According to HSE06, YAu₄(110) surface (C2/m) (10.6 Å thick film) has a calculated bandgap energy of 0.00 eV.
According to HSE06, YAu₂Ga₂(100) surface (P4/nmm) (10.6 Å thick film) has a calculated bandgap energy of 0.00 eV.
According to HISS, YAg₂Al (Fm-3m) has a calculated bandgap energy of 0.00 eV.
At the HSE06 level, a (001) film of VSiO3 (about 10 Å thick (on the ordered crystal's own axes), with S for the outermost O) shows a calculated bandgap energy of 1.44 eV.
According to HSE03, Nb₅Se₄(110) surface (I4/m) (13.9 Å thick film) has a calculated bandgap energy of 0.00 eV. In the lab, bulk Nb5Se4 (I4/m) shows a band gap of 0 eV (a metal, no gap).
At the r2SCAN level, Gd₂CuO₄(100) surface (I4/mmm) (5.8 Å thick film) shows a calculated bandgap energy of 0.00 eV. When bulk Gd2CuO4 (I4/mmm) is measured, the band gap is 1.41 eV (powder, diffuse reflectance).
At the HSE06 level, L21 ZrCu₂In(110) surface (9.0 Å thick film) shows a calculated bandgap energy of 0.00 eV.
According to B1WC, Pt2AgSe3 (P-3m1) (remark: doubtful) has a calculated bandgap energy of 0.75 eV.
At the HSEsol+SOC level, a (110) slab of Sc₅GeS₄ (around 12 Å thick, {210} surface in the parent cubic setting) shows a calculated bandgap energy of 0.00 eV.
According to PBEsol, a (100) slab of Pd₈SbTe₂ (roughly 7 angstroms thick, using the ordered phase's crystallographic axes) has a calculated bandgap energy of 0.00 eV.
At the HSE06 level, In₂Sn₇(10-11) surface (P-31m) (8.5 Å thick film) shows a calculated bandgap energy of 0.00 eV.
At the PBEsol level, Ca₂MgO₃(11-20) surface (P-3m1) (9.7 Å thick film) shows a calculated bandgap energy of 2.45 eV.
According to r2SCAN+rVV10, Fe₂PdAl₂B₂(100) surface (Cmmm) (7.2 Å thick film) has a calculated bandgap energy of 0.00 eV.
At the r2SCAN+SOC level, MgHfZn₂(110) surface (Fm-3m) (9.1 Å thick film) shows a calculated bandgap energy of 0.00 eV.
According to HSE06, Ta₂NbIn₂Se₆(10-11) surface (R32) (15.2 Å thick film) has a calculated bandgap energy of 0.00 eV.
At the HSE06 level, ZrNb₂Mo₂(001) surface (Cmcm) (7.0 Å thick film) shows a calculated bandgap energy of 0.00 eV.
According to HSEsol, MnCo₃Ga₄(110) surface (P4/mmm) (7.9 Å thick film) has a calculated bandgap energy of 0.00 eV.
At the OFR2 level, YbPd₂Pt (P4/mmm) (remark: 4f levels left out) shows a calculated bandgap energy of 0.00 eV.
At the HSE06 level, BaNb₂O₆(100) surface (Pbam) (6.1 Å thick film) shows a calculated bandgap energy of 3.85 eV. In the lab, bulk BaNb2O6 (C2221) shows a band gap of 3.77 eV (powder, diffuse reflectance).
At the HSEsol level, Sc₂ZrN₂(11-20) surface (R-3m) (8.0 Å thick film) shows a calculated bandgap energy of 0.00 eV.
At the HISS+SOC level, a (010) slab of Al₂Cu (approx. thickness: 8 Å, orientation: {110} (parent cubic basis), substitution: Ru for outermost Cu) shows a calculated bandgap energy of 0.00 eV.
At the mBEEF level, Ta₂RuN₃(10-10) surface (P-62m) (4.4 Å thick film) shows a calculated bandgap energy of 0.00 eV.
According to HSE12s, the (11-20) surface of MnFe2Ni (P3m1) (4.9 Å film) has a calculated bandgap energy of 0.00 eV.
At the HSE06 level, Ca₄BiTe₂Br (Cccm) shows a calculated bandgap energy of 1.08 eV.
According to r2SCAN, the (11-20) surface of Ru7Co (P-6m2) (6.7 Å film) has a calculated bandgap energy of 0.00 eV.
At the optB86b-vdW level, RbLiZnTeS (C2221) shows a calculated bandgap energy of 1.90 eV.
According to BEEF-vdW, a (110) slab of LaCu₂ (thickness of about 13 Å, with substitution of the outermost Cu by Au) has a calculated bandgap energy of 0.00 eV.
At the HSE06 level, a 2D form of CrSCl (Pmmn) (1 layer thick) shows a calculated bandgap energy of 1.92 eV.
According to LDA, ordered CdS₀.₂Te₀.₈(11-20) surface (R3m) (6.8 Å thick film) has a calculated bandgap energy of 1.46 eV.
According to PBEsol, Cs₂InBiI₆(10-10) surface (R-3) (10.2 Å thick film) has a calculated bandgap energy of 0.93 eV.
At the HISS level, a (100) film of Rh6CoPt2 (about 11 Å thick (on the ordered crystal's own axes), with Cu for the outermost Rh) shows a calculated bandgap energy of 0.00 eV.
According to HSE06, MgSe (P3121) has a calculated bandgap energy of 2.64 eV. In the lab, MgSe (zincblende, F-43m) shows a band gap of 4.0 eV.